Simulation summary

formula & symmetry & system & method & remark & result & experiment \\
\hline
monoclinic Sr$_{2}$IrInO$_{6}$ & No. 12 & -0.75% isotropic strain within the (001) plane & DFT-PBEsol & - & density of states within about 0.2 eV of the Fermi energy 0.488 states/eV per atom; spin polarization near the Fermi level -72.02 %; max. atomic spin moment m$_{s}$ 1.071 Bohr magnetons; strain energy 1.008 meV/atom; mean in-plane normal stress in the tension-positive convention -1.486 GPa & - \\
cubic Na$_{2}$LiNiH$_{6}$ & No. 225 & P = 3 GPa & DFT (r2SCAN) & - & cell parameter a 6.894 Å; ρ 2.385 g cm⁻³; avg. NN distance r$_{NN}$ 1.769 Å; shortest center-to-vertex distance in the Na coordination polyhedron 2.443 Å; largest Na–ligand distance in the first coordination shell 2.443 Å & - \\
CrTe & I-4m2 & - & HSE12s & not the ground state & magnetic moment 0.00 μB/atom & CrTe (P63/mmc): saturation moment per atom 1.25 μB \\
tetragonal Pb$_{2}$SnZr$_{3}$O$_{9}$ & No. 123 & - & DFT (LDA) & doubtful & direction-averaged hole mass m$_{h}$ (harmonic mean) 0.465 m_0 & - \\
orthorhombic CaMg$_{3}$La$_{2}$Ni$_{4}$ & No. 21 & - & DFT (LDA) & - & ΔE$_{f}$ -0.14 eV atom⁻¹ & - \\
trigonal silver aluminum diselenide (AgAlSe$_{2}$) & No. 156 & - & PET-MAD-S 1.6 (machine-learned potential) & - & atomic volume 21.4 Å3/atom & AgAlSe2 (I-42d): volume 23.83 Å³/atom (diffraction) \\
tetragonal Fe$_{4}$Pt$_{4}$Ni & No. 139 & P = 4 GPa & DFT-PBEsol & - & volumetric change -1.679 % & - \\
rhombohedral RuInF$_{6}$ & No. 166 & - & hybrid DFT (HSE06) & not the ground state & max. atomic spin moment m$_{s}$ 1.890 Bohr magnetons & - \\
hexagonal CePtSi & No. 194 & - & SevenNet-0 (machine-learned potential) & - & elastic modulus C$_{44}$ 24.55 GPa; ν (Hill average) 0.406; isotropic aggregate V$_{P}$ 3.790 km/s; transverse elastic wave velocity in the polycrystal 1.507 km/s; Debye temperature (elastic) 185.2 K & - \\
orthorhombic Ag$_{2}$CdSnSe$_{2}$Te$_{2}$ & No. 40 & - & OFR2 & doubtful: it includes the strain energy of another functional's geometry & ΔE$_{f}$ -0.20 eV atom⁻¹ & - \\
trigonal ordered Mg$_{0.5}$Hg$_{0.25}$Zn$_{0.25}$S & No. 156 & - & DFT-PBEsol & - & elastic modulus C$_{13}$ 45.04 GPa; elastic modulus C$_{33}$ 104.3 GPa; elastic modulus C$_{44}$ 16.59 GPa; ν (Hill average) 0.359; isotropic aggregate V$_{P}$ 4.639 km/s; transverse elastic wave velocity in the polycrystal 2.177 km/s & - \\
HfZrSi2C4 & P3m1 & - & hybrid DFT (HSE06) & - & computed energy band gap 1.47 eV & - \\
monoclinic Mn$_{3}$IrRhSe$_{8}$ & No. 8 & P = 1 GPa & DFT-PBEsol & not the ground state & density of states within about 0.4 eV of the Fermi energy 0.496 states/eV per atom; spin polarization near the Fermi level -1.61 %; max. atomic spin moment m$_{s}$ 4.066 Bohr magnetons & - \\
orthorhombic ordered Cs$_{0.5}$Rb$_{0.5}$LiS$_{0.5}$Se$_{0.5}$ & No. 38 & - & DFT (r2SCAN) & - & ΔE$_{f}$ -1.20 eV atom⁻¹ & - \\
tetragonal Pb$_{4}$Ga$_{4}$GeS$_{12}$ & No. 114 & +3.6% isotropic strain within the (001) plane & hybrid DFT (HSE06) & - & wavenumber of the lowest-lying optical phonon at the Brillouin zone centre (negative if imaginary) 23.26 cm^-1 & - \\
ZnCdVN$_3$ & Cm, no. 8 & on the lattice of ZnCdTaN3 & DFT (r2SCAN) & - & median optical excitation energy 4.406 eV & - \\